Computed values

| Compound | Symmetry | Case | Functional | Volume [A^3/atom] | measured |
|---|---|---|---|---|---|
| NbRuCoAl | No. 47 | - | HSE06 | 14.1 | - |
| Sc3Pd2Al4 | No. 174 | - | HISS+SOC | 17.8 | - |
| Ag5Cu3 | No. 38 | - | EAM (force field) | 15.5 | - |
| Y3ZnGa2 | No. 139 | (001) biaxial strain, ε = -1.5% | PBEsol | 21.6 | - |
| lanthanum manganese oxide | No. 74 | - | PET-OMat-S (machine-learned potential) | 12.4 | LaMnO3 (Pnma): volume 12.24 Å³/atom (diffraction) |
| TaPt3 | Pm-3m | - | WC | 15.5 | TaPt3 (Pmmn): volume 15.39 Å³/atom (diffraction) |
| zinc monoxide | No. 160 | (10-10) biaxial strain, ε = -1% | PBEsol | 11.7 | unstrained ZnO (P63mc): volume 11.90 Å³/atom (293 K, diffraction) |
| Sr2Sc2O5 | No. 123 | - | MS2 | 14.6 | - |
| Ca2Pd6Ga | No. 12 | - | PET-OMAD-S (machine-learned potential) | 17.6 | - |
| Ti5Ru3 | No. 229 | - | PET-OMat-S (machine-learned potential) | 15.0 | - |
| Rb2Ag2HfTe4 | C2/m | - | PET-OMat-S (machine-learned potential) | 32.7 | - |
| wurtzite gallium monoarsenide | - | (11-20) biaxial strain, ε = -1.5% | LDA | 22.0 | unstrained GaAs (F-43m): volume 22.59 Å³/atom (diffraction) |
| MgZnO2 | No. 8 | (001) biaxial strain, ε = +0.8% | rigid-ion Morse (force field) | 11.9 | - |
| CuInI4 | No. 12 | at p = 4 GPa | rev-vdW-DF2 | 29.3 | - |
| C8H7ClO2Ru | No. 2 | (001) biaxial strain, ε = +1% | r2SCAN+D3(BJ) | 11.7 | - |
| NbMn2Te6 | C2/m | - | rVV10 | 26.6 | - |
| Zn4SSe2Te | No. 121 | - | PBEsol | 22.8 | - |
| Y5LiIn4 | No. 123 | - | PBEsol | 25.1 | - |
| CrCo | No. 187 | - | mBEEF | 10.3 | - |
| CdN3 | No. 14 | - | HSE06+D3 | 15.4 | - |
| Mg2Al | C2/c | - | EAM (force field) | 21.2 | - |
| TlAgMnSnBr6 | No. 146 | - | LDA | 28.4 | - |
| Pd8InSn2 | No. 12 | - | HSE03 | 16.4 | - |
| Ta2WMoCo8 | P3m1 | - | r2SCAN | 12.6 | - |